## K2B12H12 (Fm-3)
r2SCAN results
electronic contribution to the dielectric constant from r2SCAN: 2.56

## Tl2NiPdF6 (P4/mmm)
r2SCAN+U results
ρ_calc: 7.70 g/cm3
energy above the lowest-energy combination of other phases: 9 meV atom⁻¹

## NaYBe2F8 (I-4m2)
HSE06 results
V/N: 11.7 Å3/atom

## Mn5O8 (C2/m)
r2SCAN+U results
net magnetization per magnetic atom after relaxation of the spin directions: 0.00 μ_B

## CaZn2Sb2 (P-3m1)
r2SCAN+rVV10 results
calculated smallest direct band-gap energy E_g,dir: 0.16 eV
observed: band gap 0.26 eV (polycrystal, thermal gap from the Seebeck maximum)

## Cu3PtO4 (P2/c)
r2SCAN results
enthalpy of formation: -0.72 eV/atom

## CdSO4 (P6_222)
evGW0 results
calculated band-gap energy: 6.74 eV

## Cs2S (Pbca)
r2SCAN results
ρ_calc: 3.92 g/cm3
energy of cohesion: 2.63 eV/atom
observed: Cs2S (Pnma): density 4.15 g/cm³ (pycnometric), cohesive energy 188.6 kcal/mol (experimental atomization energy per formula unit)

## Ta4AlGe (F222)
PBE results
enthalpy of formation: -0.24 eV/atom

## Ca4Pd3Ge (Pmn21)
r2SCAN results
enthalpy of formation: -0.67 eV/atom

## Ag2PS3 (P-1), start: r²SCAN
G0W0 from r2SCAN results
min. E_g^dir (G0W0, r2SCAN start): 3.08 eV
E_g,dir − E_g (G0W0 on r2SCAN): 0.10 eV

## Sm4YbNi2B6 (R-3m)
r2SCAN results
shear elastic modulus: 64.2 GPa
E: 155 GPa

## PtGeTe (Pca2_1)
r2SCAN+rVV10 results
enthalpy of formation: -0.50 eV/atom

## CaMgNi4 (F-43m)
r2SCAN results
enthalpy of formation: -0.14 eV/atom

## Cs2Sn2S5 (C2/c)
HSE06 results
calculated band-gap energy: 2.35 eV

## La3Pt4 (I-43d)
PBE results
enthalpy of formation: -1.07 eV/atom

## RbK2Br3 (I4/mmm)
HSE06 results
calculated band-gap energy: 5.61 eV

## TaTe2 (R3m)
r2SCAN+rVV10 results
enthalpy of formation: -0.41 eV/atom

## Na(ClO4)He4 (F-43m)
r2SCAN results
electronic contribution to the dielectric constant from r2SCAN: 1.61

## TiPdGe (P-62m)
PBE results
enthalpy of formation: -0.68 eV/atom

## CsSnP (P63mc)
optB86b-vdW results
calculated smallest direct band-gap energy E_g,dir: 0.61 eV

## K2LiLuP2 (P-4m2)
r2SCANh results
net magnetic moment μ: 0.00 μB per atom

## Sr2Mn2BiAs3 (Imm2)
HSE06 results
V/N: 25.4 Å3/atom

## Na2Sn2Te3 (I213)
r2SCAN+rVV10 results
net magnetic moment μ: 0.00 μB per atom